Within HSE06@PBE, a sheet of InGaSe2 is found to have a calculated bandgap energy of 2.23 eV. 3C-carborundum in F-43m (+1.5% biaxial strain parallel to (110)) was studied in DFT (r2SCAN), where its calculated bandgap energy equals 1.60 eV. Experiment gives unstrained SiC (β (cubic, diamond-type), F-43m) a band gap of 2.2 eV. Within DFT (PBE), PbFCl-type SrFCl is found to have a calculated bandgap energy of 5.90 eV. ordered Ga<sub>0.5</sub>Al<sub>0.5</sub>As in P3m1 was studied in GW (G0W0@PBE), where its calculated bandgap energy equals 1.31 eV. willemite-II trisilicon tetranitride was studied in HSE06@PBE, where its calculated bandgap energy equals 5.55 eV. In the lab, Si3N4 (amorphous) shows a band gap of 5.0 eV (stoichiometric). Within PBE0@PBE, K<sub>2</sub>TaNbO<sub>6</sub> in R3m is found to have a calculated bandgap energy of 4.76 eV. In the lab, KTa0.5Nb0.5O3 (alloy) shows a band gap of 3.6 eV. Within PBE0@PBE, WMoO6 in P21/m (+3% biaxial strain in the (001) plane, other dimensions held) is found to have a calculated bandgap energy of 3.84 eV. matlockite (PbFCl) in P4/nmm was studied in HSE06@PBE, where its calculated bandgap energy equals 4.43 eV. In the lab, it shows a band gap of 5.2 eV (single crystal, reflection spectroscopy). Within HSE06@PBE, ordered Li<sub>3</sub>P<sub>0.5</sub>As<sub>0.5</sub> in P-6m2 (+3% biaxial strain parallel to (10-10)) is found to have a calculated bandgap energy of 1.25 eV. Within RPBE, NbTaV<sub>2</sub>Si<sub>4</sub> in Pmmm is found to have a calculated bandgap energy of 0.00 eV. cubic PbTiO3 in Pm-3m was studied in HSE03, where its calculated bandgap energy equals 2.47 eV. KCaPbNbO<sub>6</sub> in F-43m was studied in PBE0@PBE, where its calculated bandgap energy equals 4.25 eV. K<sub>2</sub>PbSnCl<sub>6</sub> in P4/mmm was studied in hybrid DFT (HSE06), where its calculated bandgap energy equals 1.95 eV. zinc-blende InSb in F-43m (-2% biaxial strain in the (111) plane) was studied in hybrid DFT (HSE06), where its calculated bandgap energy equals 0.00 eV. Experimentally, unstrained InSb (ZnS type, F-43m) has a band gap of 0.17 eV (298 K). InAlSe<sub>3</sub> in C2/m (+3% axial strain in the [100] direction) was studied in DFT (PBE) (remark: doubtful: the gap is so narrow that the bands may be crossed or inverted), where its calculated bandgap energy equals 0.10 eV. Within DFT (LDA), Ta<sub>2</sub>WRu in P4/mmm is found to have a calculated bandgap energy of 0.00 eV.